Si4 Ti1 Zr1 (space group No. 22), (110) surface plane, 6.4 Å thick; DFT-PBEsol (remark: doubtful: it includes the strain energy of another functional's geometry); surface energy 2.23 J/m²
Cl2 Cs1 O6 Rb1 (space group No. 160); DFT (LDA); mean electron effective mass 1.69 electron masses
Ga3Te4 (space group I41/amd), Sn substituting for Ga (6-fold site), 1 in 12; DFT-PBE; density of states within about 0.4 eV of the Fermi level 0.354 states/eV per atom
RbRu2Ge2 (space group Fddd), (010) surface, 10.6 Å film; optB88-vdW; work function 3.39 eV
Al3 Ga1 N6 Sc2 (space group No. 12); DFT-PBEsol (remark: doubtful); mean electron effective mass 0.46 electron masses
Al3 Ga1 O6 (space group No. 146); DFT-PBE; lattice constant a 4.872 Å; lattice constant c 13.24 Å; density 4.513 g/cm³; mean distance to the nearest neighbour 1.887 Å; mean distance from Al to its 6 nearest neighbours 1.936 Å
Cd1 Hg2 Te3, film, in (010) orientation,, thickness ≈ 14 Å, indexed as {110} in the underlying cubic cell, Se substituted for the outermost Te; DFT-r2SCAN; electron affinity 4.76 eV
Ge5 Si3 Sn2 (space group No. 8), neutral germanium monovacancy (V_Ge) (site 2 of 3), 30-atom cell, chemical potentials of the pure elements; DFT-PBEsol; formation energy 1.97 eV
ilmenite-type ZnGeO3 (space group No. 148), (11-20) surface plane, 5.0 Å thick; DFT (LDA); electron affinity 5.48 eV
Ni1 Sn1 Ti2 (space group No. 40), (100) surface plane, 9.1 Å thick; PW91; work function 3.86 eV
CuAl3 (space group C2/m), (010) surface, 4.2 Å film; DFT-PBEsol (remark: doubtful); density of states within about 0.2 eV of the Fermi level 0.459 states/eV per atom
Al1 Ga3 S2 Se1 Te1 (space group No. 1); DFT-PBEsol; mean distance from Ga to its 4 nearest neighbours 2.459 Å
AgCrS2 (space group R3m), (11-20) surface, 6.9 Å film; vdW-DF-cx; electron affinity 4.76 eV
willemite-II Si3N4 (space group No. 220), oxygen substituting for nitrogen (O_N), O doping level: 6.25%; DFT-r2SCAN (remark: doubtful); net spin moment of the cell 0.343 μB; largest spin moment on one atom 0.020 μB
zinc-blende ZnS (space group F-43m); PBEsol+D3(BJ); shear modulus (Hill average) 38.93 GPa; Young's modulus (Hill average) 103.1 GPa; elastic constant C11 129.9 GPa; elastic constant C12 81.93 GPa; elastic constant C44 53.84 GPa; Poisson's ratio (Hill average) 0.325 [experiment: shear modulus = 33 GPa (cubic, polycrystal, 293 K, isotropic average from single-crystal data), Young's modulus = 74.5 GPa (Cleartran), C11 = 106.7 GPa (zincblende), C12 = 62.7 GPa (zinc blende), C44 = 44.6 GPa (cubic), Poisson's ratio = 0.32 (295 K, Voigt-Reuss-Hill average of measured elastic constants)]
Mo1 S1 Se1 (space group No. 44), free-standing 2D crystal, layer number N = 1; vdW-DF2; electron affinity 4.21 eV
C1 Mo1 Si1 W1 (space group No. 25), nitrogen substituting for carbon (N_C), with 25% nitrogen and +0.5% equibiaxial strain parallel to (100) in the ordered crystal's frame; WC; density of states within about 0.4 eV of the Fermi level 0.443 states/eV per atom
Ge1 N6 Si2 Zn3 (space group No. 157), (10-10) surface plane, 4.7 Å thick; DFT-PBE; surface energy 1.30 J/m²
As1 Li2 P1 Zn2 (space group No. 160), (11-20) surface plane, 6.2 Å thick; DFT (LDA) (remark: doubtful: it includes the strain energy of another functional's geometry); surface energy 0.81 J/m²
elpasolite-type Cs2AgInF6; HSE06@PBE; computed band gap 4.08 eV
alpha-SnS (space group No. 62), chlorine substituting for sulfur (Cl_S), doped at 1 in 16, biaxially strained by +2.4% in the (100) plane; rVV10; computed widest gap near the Fermi level 1.006 eV; computed gap between filled and empty levels 0.000 eV [experiment: undoped SnS (Pnma): band gap = 1.01 eV (powder, diffuse reflectance spectroscopy)]
Cs2 O6 Rb2 Se1 W1 (space group No. 143); PET-OMat-S+D3(BJ) (machine-learned potential); volume 25.0 Å³ per atom
rhombohedral BiI3, free-standing 2D crystal, 2-layer; revTPSS (remark: doubtful: the result may have an error that comes from the set-up or the analysis); mean electron effective mass 0.43 electron masses
V2Te3 (space group R-3); DFT-HSE06; largest spin moment on one atom 2.418 μB
Se2 Sn1, free-standing 2D crystal, in-plane strain εxx = εyy = +0.5%; DFT-HSE06; electron affinity 5.19 eV
Pt2 S7 Se1 Sn2 (space group No. 8), free-standing 2D crystal, 2-layer; PBE+D3(BJ) (remark: doubtful); ionization potential 6.15 eV
Cd1 S1 Se1 Zn1 (space group No. 25), manganese substituting for zinc (Mn_Zn), doped at 1 in 8, biaxially strained by +0.75% in the (100) plane (tetragonal {100}); DFT-PBE; net spin moment of the cell 5 μB; largest spin moment on one atom 4.639 μB
N6 Nb1 Ta5 (space group No. 189), (10-10) surface plane, 9.0 Å thick; DFT-PBE (remark: doubtful: it includes the strain energy of another functional's geometry); surface energy 3.26 J/m²
Hf1 Ti2 (space group No. 12), (110) surface plane, 8.6 Å thick; DFT (LDA); density of states within about 0.2 eV of the Fermi level 1.403 states/eV per atom
C2 Hf1 Zr1 (space group No. 166); DFT-PBE; volume 12.8 Å³ per atom
As1 Ga1, film, in (110) orientation,, thickness ≈ 10 Å; HSE06@PBE; computed band gap 1.42 eV
C1 Ge1 Si2 (space group No. 31), (100) surface plane, 6.7 Å thick; SevenNet-0 (machine-learned potential); surface energy 0.92 J/m²